We ran DFT-PBE on the (1 1 1) facet of CaF2-type CoSi2 (9.3 Å slab) and found that its E_vac − EF is 5.18 eV. In experiments on CoSi2 (Fm-3m), the work function is 4.77 eV (photoemission in ultrahigh vacuum).
We ran DFT-PBEsol on an In dopant on an Al site (In_Al) in TiCo4Al (space group F-43m) (substituted fraction x = 1/4) (remark: doubtful) and found that its total magnetization of the cell is 6.837 μB.
When WN (space group P63mc) is calculated with rSCAN, the density of states N(E) averaged over approximately EF ± 0.4 eV is 0.657 states/eV per atom.
We ran DFT (LDA) on Y2Al2GeSi (space group C2/m) (remark: doubtful: it includes the strain energy of another functional's geometry) and found that its ΔHf is -0.70 eV atom⁻¹.
When the (1 0 0) facet of TiTaSiGe (space group Pmmn) (5.4 Å slab) is calculated with DFT-PBEsol (remark: doubtful: it includes the strain energy of another functional's geometry), the E_surf is 2.18 J m-2.
When Hf2Sn2S7Se (space group Cm) is calculated with DFT (r2SCAN), the cell length a is 12.83 Å, the b-axis lattice constant is 7.358 Å and the unit-cell edge length c is 7.362 Å.
We ran PBE0 on a Bi dopant on a Se site (Bi_Se) (site 3 of 3) in ordered MoSe1.5Te0.5 (space group P3m1) (-1.5% biaxial strain in the (0001) plane, 1/12 doping) and found that its theoretical gap between the highest occupied and lowest unoccupied levels is 0.000 eV.
We ran DFT (LDA) on a 2D sheet of NbSSe (space group P63mc) (3-layer-thick film) (remark: doubtful) and found that its E_vac − EF is 5.91 eV.